Crystal; Symmetry; System; Theory; Remark; Result; measured
trigonal MgB2Cl8; #164; -; PBEsol+D3; -; electron effective mass 0.69 electron masses; -
monoclinic BaPbZr2O6; #6; -; MACE-MPA-0 (machine-learned potential); -; volume 15.4 Å³ per atom; -
α-cristobalite GeO2; -; uniaxially strained by -0.5% along [110]; PBE0@PBE; -; calculated band gap 6.08 eV; unstrained GeO2 (rutile, P42/mnm): band gap 4.68 eV
monoclinic ScGaAl4N6; #8; -; PET-OMAD-S+D3(BJ) (machine-learned potential); -; volume 11.0 Å³ per atom; -
rhombohedral Co3PtSi4; #146; +2.25% [11-20]/[0001] shear strain; PBEsol; -; "mean distance to the nearest neighbour 2.342 Å; shortest distance from Co to its first shell of neighbours 2.329 Å; longest distance from Co to its first shell of neighbours 2.838 Å"; -
trigonal GaAlNP; #156; pressurized to 6 GPa; r²SCAN; -; calculated band gap 0.00 eV; -
monoclinic ordered Mg0.6Zn0.4O; #12; +0.8% (001) biaxial strain; PBE; doubtful; hole mass (harmonic mean over directions) 0.999 m_e; -
w-BN; -; uniaxially strained by -1% along [0001]; PBE; -; mean electronic relative permittivity 4.530; unstrained BN (F-43m): electronic permittivity 4.5
trigonal Pd4Au3Ag2Sn3; #164; (11-20) in-plane biaxial strain of +2.4%, no out-of-plane cell relaxation; rev-vdW-DF2; -; density of states within about 0.4 eV of the Fermi level 0.420 states/eV per atom; -
TaVN2; Pmm2; -1% uniaxial strain along [100]; PBE; -; volume 9.8 Å³ per atom; -
tetragonal LaMn2Ge2; #139; FM state; PBEsol; -; "lattice constant a 4.002 Å; lattice constant c 10.90 Å; density 7.494 g/cm³; mean distance to the nearest neighbour 2.557 Å"; LaMn2Ge2 (ThCr2Si2-type tetragonal, I4/mmm): a = 4.196, c = 10.981 Å (300 K, powder XRD)
Cu2TaNbO6; R-3; -; PBEsol; -; volume 10.9 Å³ per atom; -
tetragonal In5AlN6; #115; +1.5% (001) biaxial strain; r²SCAN; -; volume 14.8 Å³ per atom; -
α-WP2; -; uniaxially strained by -1.6% along [010]; PBEsol; -; volume 14.3 Å³ per atom; unstrained WP2 (C2/m): volume 14.60 Å³/atom (diffraction)
tetragonal B2AsSb; #115; -; PET-OMat-S (machine-learned potential); -; lowest optical phonon at the zone centre (negative if imaginary) 155.5 cm⁻¹; -
hexagonal MnSe; #194; -; MACE-MPA-0 (machine-learned potential); -; volume 20.1 Å³ per atom; MnSe (P63mc): volume 24.70 Å³/atom (diffraction)
orthorhombic BaTeSe; #69; -0.5% (010) biaxial strain; vdW-DF; -; calculated band gap 0.57 eV; -
cubic ordered Si0.5Sn0.5; #225; -; PBE; -; volume 22.6 Å³ per atom; -
rhombohedral Sc2O3; #160; uniaxially strained by -1.2% along [11-20]; PBEsol; doubtful; electron effective mass 0.86 electron masses; -
Nowotny–Juza LiZnP; -; -2% (001) biaxial strain; GW (G0W0@PBE); -; calculated band gap 1.66 eV; unstrained LiZnP (F-43m): band gap 2.04 eV (direct)
tetragonal AgCuAl6; #123; -; EAM (force field); -; volume 16.1 Å³ per atom; -
NbZrCrN3; I4mm; -; PBEsol; doubtful: it includes the strain energy of another functional's geometry; formation energy -1.41 eV per atom; -
HfTi5N6; P-31m; -; PBEsol; doubtful: it includes the strain energy of another functional's geometry; formation energy -1.87 eV per atom; -
monoclinic Sc2TaNbO8; #5; -; LAK; doubtful: it includes the strain energy of another functional's geometry; formation energy -3.43 eV per atom; -